In experiments on BaSe (cubic, Fm-3m), the ionisation energy is 4.7 eV (298 K, photoelectric threshold). Within PBEsol, the (001) face of B1 barium selenide (9.9 Å slab) is found to have an ionisation energy of 4.25 eV. Within MACE-MPA-0 (machine-learned potential), Al on the Sn site (Al_Sn) in Ge4 Si1 Sn3 (P-43m) (site fraction 1/12) is found to have a substitutional energy of -0.07 eV. The (111) face of ruthenium (Fm-3m) (15.2 Å slab) was studied in PBEsol, where its N(E) within ~0.2 eV of E_F equals 1.218 states/eV per atom. Li2 Nb1 O6 Ta1 (C2) was studied in mBJ, where its calculated band gap E_g equals 4.75 eV. A (001) film of AlTaO4 (about 10 Å thick, with Te for the outermost O) was studied in SCAN, where its ionisation energy equals 4.56 eV. Within PBEsol, C substituting for N (4-fold site) in Zr3N2O3 (Cmc21) (25% C) is found to have a total magnetic moment per cell of 1 μB and a highest spin moment of any atom of 0.217 μB. Within r²SCAN+D3(BJ), C2 Si1 Ti1 (Cm) is found to have a calculated largest spacing between adjacent energy levels near the Fermi level of 1.086 eV and a calculated HOMO-LUMO gap of 1.086 eV. The (11-20) face of Al1 Ga2 P2 Sb1 (P3m1) (4.1 Å slab) was studied in PBEsol, where its electron affinity equals 3.75 eV. Al2 Ge2 Sr1 Zr1 (Imm2) was studied in BLYP, where its N(E) within ~0.2 eV of E_F equals 0.272 states/eV per atom. Within PBE, Cd on the Hg site (Cd_Hg) in mercury selenide (P3221) (site fraction 1/12) is found to have a lattice parameter c of 9.992 Å, a ⟨d⟩ from the doped site to its 2 NNs of 2.639 Å and a volumetric strain based on volume per atom of -2.705 %. Within PBEsol+D3(BJ), the (100) face of Cd1 S2 Se1 Zn2 (I-4m2) (5.9 Å slab) (remark: doubtful: it includes the strain energy of another functional's geometry) is found to have a surface energy of 0.71 J m-2. Within PET-OMAD-S (machine-learned potential), a neutral Al-on-Ga antisite (Al_Ga) (site 3 of 5) in Al1 As6 Ga5 (P3m1) (36-site supercell, all Δμ = 0 relative to the elemental phases) is found to have a defect formation energy of -0.21 eV. Mo1 S8 Ti2 W1 (Pm) was studied in r²SCAN+rVV10 (remark: doubtful: it includes the strain energy of another functional's geometry), where its E_f equals -1.20 eV atom⁻¹. The (010) face of Au1 Cu1 Sn2 (Imm2) (10.7 Å slab) was studied in PBE, where its average nearest-neighbor distance ⟨d_NN⟩ equals 2.681 Å, its film thickness measured between the outermost atomic centers equals 10.40 Å and its minimum distance between any two atoms equals 2.533 Å. A neutral S-on-Se antisite in HfZrS2Se2 (P-3m1) (24-atom cell) was studied in PBE0@PBE, where its calculated largest spacing between adjacent energy levels near the Fermi level equals 1.964 eV and its calculated HOMO-LUMO gap equals 1.964 eV. A sheet of In4 S3 Te3 (Cm) (2 ML) was studied in PBE+D3(BJ), where its energy of cleavage equals 0.38 J m-2. Within MS2, Ge2 Te5 Ti2 (P-3m1) is found to have a N(E) within ~0.4 eV of E_F of 0.612 states/eV per atom. Within PBE, Al4 Co1 Fe2 Ni1 (P4/mmm) is found to have a ρ of 5.955 g/cc, an average nearest-neighbor distance ⟨d_NN⟩ of 2.472 Å, an average bond length from Ni to its 8 closest atoms of 2.498 Å and an average bond length from Co to its 8 closest atoms of 2.464 Å. The (0001) face of Mo1 Ru3 (P63/mmc) (8.6 Å slab) was studied in r²SCAN, where its workfunction equals 4.66 eV. Within PW91, the (0001) face of In2 Pt3 (P63/mmc) (20.6 Å slab) (remark: doubtful: it includes the strain energy of another functional's geometry) is found to have a surface energy of 0.81 J m-2. The (11-20) surface of MgZn4S5 (R3m) (7.8 Å film) was studied in PBEsol, where its electron affinity equals 3.59 eV. Hf1 S2 Se2 Ti1 (Cm) was studied in LDA (remark: doubtful), where its N(E) within ~0.2 eV of E_F equals 0.125 states/eV per atom. In the lab, CaTe (Fm-3m) shows a volume of 31.93 Å³/atom (diffraction). Within PET-OMAD-S (machine-learned potential), rock-salt CaTe (Fm-3m) is found to have a mean atomic volume of 31.1 Å³ per atom. A neutral vacancy on the C sublattice (V_C) in C1 Hf2 N2 Ti1 (P-3m1) (24-site supercell, all Δμ = 0 relative to the elemental phases) was studied in PBE, where its defect formation energy equals 1.89 eV. Sb on the Te site (Sb_Te) (site 3 of 4) in Ge1 Se1 Sn4 Te4 (R3m) (x_Sb = 8.33%) was studied in PBEsol, where its unit-cell parameter a equals 4.304 Å, its lattice parameter c equals 53.42 Å, its ⟨d⟩ from the doped site to its 6 NNs equals 3.030 Å and its volumetric strain based on volume per atom equals -1.377 %. Within MACE-MPA-0 (machine-learned potential), Ti on the Nb site (Ti_Nb) in diniobium carbide (P-3m1) (site fraction 1/18) is found to have a substitutional energy of -0.31 eV. P on the S site (P_S) (site 3 of 3) in Mo1 S3 Ta1 Te1 (P3m1) (site fraction 1/12) was studied in PBE+D3(BJ), where its N(E) within ~0.4 eV of E_F equals 0.414 states/eV per atom. A (0001) film of Fe3Sn (about 8 Å thick, with Re for the outermost Sn) was studied in PBEsol (remark: doubtful), where its N(E) within ~0.2 eV of E_F equals 1.109 states/eV per atom, its spin polarisation in the vicinity of the Fermi level equals -50.77 % and its highest spin moment of any atom equals 2.282 μB. Within r²SCAN, Hf1 La4 O14 Zr3 (R-3m) is found to have a bulk elastic modulus of 171 GPa. Within MACE-MPA-0 (machine-learned potential), a neutral Te vacancy (6-fold site) in a sheet of LaTe3 (32-atom cell, Te-rich) is found to have a defect formation energy of 0.78 eV. Br2 Cs1 I2 K2 Rb1 (I-4m2) was studied in PET-OMat-S+D3(BJ) (machine-learned potential), where its v_t (polycrystal) equals 1.328 km/s and its elastic Debye temperature θ_D equals 124.1 K. Within PBEsol, a neutral B-on-C antisite (B_C) in B1 C2 Sc2 (I4/mmm) (25-atom simulation cell, -0.75% equibiaxial strain parallel to (001)) is found to have an avg. 1NN radial relaxation around the defect (+ outward, − inward) of 0.122 Å and a maximum displacement of a host atom from its unrelaxed position of 0.122 Å.